At the HSEsol level, ordered Al₀.₅Ga₀.₅N (P4/mmm) (in the ScGaN₂ lattice) shows a calculated min. direct gap of 1.952 eV.
According to DFT (PBE), YScNb₂O₈ (P1) ([010] axis strained by -1.5%, remaining dimensions unchanged) has an energy relative to the unstrained structure of 2.494 meV atom⁻¹ and a uniaxial stress (tension positive) of -4.183 GPa.
At the DFT (PBEsol) level, InGaN2 (P3m1) shows a hole effective mass mh* harmonically averaged over directions of 0.143 m0.
According to MACE-MPA-0 (machine-learned potential), Fe₂PtPd (Pmmm) has a cell volume per atom of 14 A^3/atom.
At the DFT (PBEsol) level, BiAgO₂ (P6₃/mmc) shows a cell volume per atom of 19 A^3/atom.
According to DFT (PBEsol), Ta2NbW2C5 (R-3m) (+3% biaxial strain in the (0001) plane, other dimensions held) has an energy relative to the unstrained structure of 46.02 meV atom⁻¹ and a half-trace of the in-plane stress tensor (compression negative) of 21.70 GPa.
At the PET-MAD-S 1.6 (machine-learned potential) level, HfNb3N4 (Pmm2) shows a shear modulus (VRH average) of 181.4 GPa and a polycrystalline Young's modulus (Hill) of 432.5 GPa.
At the HSE06@PBE level, RbKTa₂O₆ (Amm2) shows a calculated min. direct gap of 3.952 eV.
At the BLYP level, cubic perovskite RbBiO3 (Pm-3m) (on the lattice of CsBiO3) shows a density of states within about 0.2 eV of the Fermi energy of 0.874 states/eV per atom.
According to PBE+U, BaNi₂As₂O₈ (R3̄) has a unit-cell edge length a of 5.021 Å and a c of 24.01 Å. Experiment gives it a = 4.945, c = 23.61 Å (diffraction).
At the DFT (LDA) level, HgZnBiBr (P3m1) (on the lattice of HgZnBiI) shows a calculated band-gap energy of 0.0 eV.
At the PBE+D3(BJ) level, TiReSe4 (P-6m2) shows a density ρ of 7.521 g/cc, a mean distance to the closest neighbouring atom of 2.534 Å, a unit-cell edge length a of 3.395 Å, a c of 12.17 Å and an average Ti-site bond length (6 nearest neighbors) of 2.545 Å.
According to DFT (PBEsol), a nanosheet of ordered W₀.₅Mo₀.₅O₃ (uniaxial ΔL/L0 = +2% along the in-plane direction orthogonal to a shortest lattice vector) has a calculated band-gap energy of 1.4 eV.
At the DFT (LDA) level, Sc₂TaNbO₈ (P2) ([010]–[100] shear strain: +6.75%) shows a calculated band-gap energy of 3.7 eV.
At the DFT (r2SCAN) level, Janus SnSSe shows a calculated band-gap energy of 1.0 eV. In experiments on SnSSe (alloy, P-3m1), the band gap is 1.59 eV (nanostructure, diffuse reflectance).
At the GFN1-xTB (tight binding) level, 2H-tungsten(IV) selenide shows a cell volume per atom of 19 A^3/atom. In the lab, it shows a volume of 20.15 Å³/atom (diffraction).
According to SevenNet-l3i5 (machine-learned potential), Mn₂HfTiO₆ (R3) (ε_biax = -0.5% in the (0001) plane) has an energy relative to the unstrained structure of 0.562 meV atom⁻¹ and a half-trace of the in-plane stress tensor (compression negative) of -1.551 GPa.
According to DFT (PBEsol), δ-ferrous selenide has a cell volume per atom of 15 A^3/atom. In experiments on it, the volume is 17.06 Å³/atom (diffraction).
At the hybrid DFT (HSE06) level, a nanosheet of ScBiSb₂Te₆ shows a calculated min. direct gap of 1.653 eV.
At the DFT (PBEsol) level, Ga3As2Sb (P2/m) shows a cell volume per atom of 20 A^3/atom.
At the DFT (PBEsol) level, Li₄AuInSn₂ (R3̄m) shows a formation energy per atom of -0.4 eV/atom.
At the PBE+D3(BJ) level, W2S3Se (P3m1) shows a me* of 0.50 m0.
According to MACE-MPA-0 (machine-learned potential), Heusler MgNi2In (Fm-3m) (+1.5% biaxial strain in the (001) plane) has a cell volume per atom of 15 A^3/atom.
At the DFT (PBE) level, titanium (Im3̄m) shows a cell volume per atom of 17 A^3/atom. In experiments on it, the volume is 17.68 Å³/atom (298 K, diffraction).